Calculated properties

Task: estimate the DFT-HSE06 result for AuSi₄P₂ (C2/m, #12).
Answer: V/N 18 A^3/atom

Task: estimate the rMS-RPBEl result for SrMgCu₂As₂ (P-3m1, #164).
Answer: V/N 19 A^3/atom

Q: What does r2SCAN+D3(BJ) give for WMo3S6Se2 (Imm2) (at 2 GPa)?
A: The V/N is 18 A^3/atom.

Q: What does SevenNet-l3i5 (machine-learned potential) give for PbSb2O6 (P-31m) (-0.75% uniaxial strain along [1-100])?
A: The V/N is 15 A^3/atom.
Experimentally, unstrained PbSb2O6 (P-31m) has a volume of 14.54 Å³/atom (diffraction).

Q: What does DFT (LDA) give for LaIrSiP (P4/nmm)?
A: The V/N is 19 A^3/atom.

Task: estimate the DFT-HSE06 result for MgZn3SeTe3 (Amm2).
Answer: V/N 29 A^3/atom

Task: estimate the DFT-HSE06 result for Na3LiO4 (Amm2).
Answer: V/N 14 A^3/atom

Q: What does DFT-r2SCAN give for U₄ReOsAl₆ (P-3m1, #164) (remark: doubtful)?
A: The V/N is 19 A^3/atom.

Q: What does DFT-PBEsol give for KTlCl₄ (I4₁/a, #88) (biaxial ε∥ = +1.5%, (100) plane)?
A: The V/N is 31 A^3/atom.
Experiment gives unstrained KTlCl4 (I41/a) a volume of 30.33 Å³/atom (diffraction).

Q: What does DFT-r2SCAN give for C₆H₁₁I₃N₂O (P2₁/c, #14)?
A: The V/N is 15 A^3/atom.
Experimentally, it has a volume of 13.64 Å³/atom (150 K, diffraction).

Task: estimate the DFT-PBEsol result for InAu₂Bi (P-1, #2).
Answer: V/N 23 A^3/atom

Q: What does PET-OMat-S (machine-learned potential) give for Pu₂Pt₂Sn (P4/mbm, #127)?
A: The V/N is 23 A^3/atom.

Task: estimate the rev-vdW-DF2 result for TiZr₂SSe₅ (P3m1, #156).
Answer: V/N 23 A^3/atom

Task: estimate the DFT-r2SCAN result for Cr3Si-type triniobium aluminide (-1.5% uniaxial deformation along [001]).
Answer: V/N 17 A^3/atom

Q: What does PET-OMAD-S+D3(BJ) (machine-learned potential) give for C₃₂H₃₀O₈S₂ (P-1, #2) (external pressure of 0.5 GPa)?
A: The V/N is 9 A^3/atom.
As measured, C32H30O8S2 (P-1) at ambient pressure has a volume of 9.78 Å³/atom (100 K, diffraction).

Q: What does DFT-PBEsol give for MgCu₃ (Pmmn, #59)?
A: The V/N is 13 A^3/atom.